Calculated properties

crystal & symmetry & case & method & volume [Å3/atom] & measured \\
\hline
Ba$_{2}$STe & P4/nmm & - & PBEsol & 41 & - \\
silicon carbide (SiC) & P3m1 & biaxial ε$_{∥}$ = -2%, (11-20) plane & MEAM (force field) & 10 & unstrained SiC (R3m): volume 10.33 Å³/atom (diffraction) \\
HfNb$_{2}$P & Cmcm & biaxial ε$_{∥}$ = +4.5%, (001) plane & r²SCAN & 18 & - \\
Co4ZnSi3 & R3 & -1.6% biaxial strain in the (0001) plane & PBEsol & 11 & - \\
Mn$_{4}$SnSe$_{8}$ & R-3m & AFM stacking of FM (10-10) layers & r²SCAN & 24 & - \\
Sn$_{6}$S$_{2}$OTe$_{3}$ & C2/m & - & PET-MAD-S 1.6 (machine-learned potential) & 27 & - \\
La$_{2}$Sc$_{4}$As$_{2}$S & Cm & biaxial ε$_{∥}$ = -0.8%, (001) plane & r²SCAN & 24 & - \\
Cd2SnGeBi4 & Ama2 & - & PBEsol & 36 & - \\